[DFT-HSE06] Gd3NSc (space group No. 221): cell volume per atom = 24.9 A^3/atom
[DFT-PBEsol] CaIr2Y (space group No. 123): cell volume per atom = 19.2 A^3/atom
[DFT-PBEsol] ordered Sn0.5Si0.5Ge2N4 (space group No. 6): cell volume per atom = 12.6 A^3/atom
[PET-OMat-S (machine-learned potential)] N4Ta3Ti3 (space group No. 99): cell volume per atom = 12.0 A^3/atom
[SevenNet-l3i5 (machine-learned potential)] CaYSe2 (space group R-3m): cell volume per atom = 25.1 A^3/atom
[DFT-HSE06] CdCu2S2SiTe2 (space group No. 5), -2% axial strain in the [001] direction: cell volume per atom = 23.4 A^3/atom
[DFT-PBEsol] C4Ca3Fe4La (space group No. 107), ε_biax = -1.5% in the (100) plane: cell volume per atom = 15.4 A^3/atom
[DFT-HSE06] Ni5Si (space group No. 65) (remark: doubtful): cell volume per atom = 10.8 A^3/atom
[DFT (LDA)] ordered InSe0.5S0.5 (space group No. 31) (remark: doubtful: it relaxed to a cell whose proportions differ from the given one's by over 8%): cell volume per atom = 23.7 A^3/atom
[DFT-HSE06] CuAgBi (space group P63mc): cell volume per atom = 21.4 A^3/atom
[r2SCANh] ordered Hg0.4Zn0.6Se0.8Te0.2 (space group No. 160), pressure: 6 GPa: cell volume per atom = 24.2 A^3/atom
[PET-OMAD-S (machine-learned potential)] BrCsLi2Te (space group No. 107): cell volume per atom = 29.8 A^3/atom
[DFT-r2SCAN] AlAs2Ga2N (space group No. 156): cell volume per atom = 18.9 A^3/atom
[r2SCAN+SOC] MoNV2 (space group No. 12): cell volume per atom = 11.8 A^3/atom
[HISS] ordered TaAs1.25P0.75 (space group No. 1): cell volume per atom = 16.8 A^3/atom
[BEEF-vdW] SrZn2 (space group No. 191): cell volume per atom = 26.4 A^3/atom; vs measured: SrZn2 (Imma): volume 24.28 Å³/atom (diffraction)
[DFT-PBEsol] Ag2HgSnS4 (space group I-42m): cell volume per atom = 23.9 A^3/atom
[DFT-r2SCAN] C3Ca3Se (space group No. 187): cell volume per atom = 19.0 A^3/atom
[CHGNet 0.3.0 (machine-learned potential)] Br2CsIn (space group No. 166), ε_biax = +2.25% in the (0001) plane: cell volume per atom = 44.0 A^3/atom
[DFT (LDA)] KNaMgZnP2 (space group Pmm2): cell volume per atom = 20.7 A^3/atom
[DFT-r2SCAN] AuAgSn4 (space group P4/mmm): cell volume per atom = 25.4 A^3/atom
[r2SCAN+SOC] ordered Cs0.2K0.4Rb0.4F (space group No. 12): cell volume per atom = 21.9 A^3/atom
[SOGGA] HMgN (space group No. 40): cell volume per atom = 9.4 A^3/atom; vs measured: HMgN (P6/m): volume 11.87 Å³/atom (300 K, diffraction)
[DFT-r2SCAN] GeHgSe (space group No. 31) (remark: doubtful: it relaxed to a cell whose proportions differ from the given one's by over 8%): cell volume per atom = 27.7 A^3/atom
[DFT (LDA)] AgIrSc2 (space group No. 225): cell volume per atom = 17.0 A^3/atom
[DFT-r2SCAN] Ba2O3Sr (space group No. 63), pressure: 3 GPa: cell volume per atom = 18.6 A^3/atom
[DFT-PBEsol] NbNiTa (space group No. 46): cell volume per atom = 15.2 A^3/atom
[DFT-PBEsol] HfO6ScTa (space group No. 102), +1.5% axial strain in the [100] direction: cell volume per atom = 12.0 A^3/atom
[DFT (LDA)] InO2SZr4 (space group No. 187): cell volume per atom = 15.2 A^3/atom
[optB86b-vdW] Pd2AgCu3 (space group P4/mmm): cell volume per atom = 13.7 A^3/atom
[WC] Cs2AuBr (space group P4/mmm): cell volume per atom = 37.1 A^3/atom
[DFT-r2SCAN] Al2GaMn2Ru (space group No. 107): cell volume per atom = 13.6 A^3/atom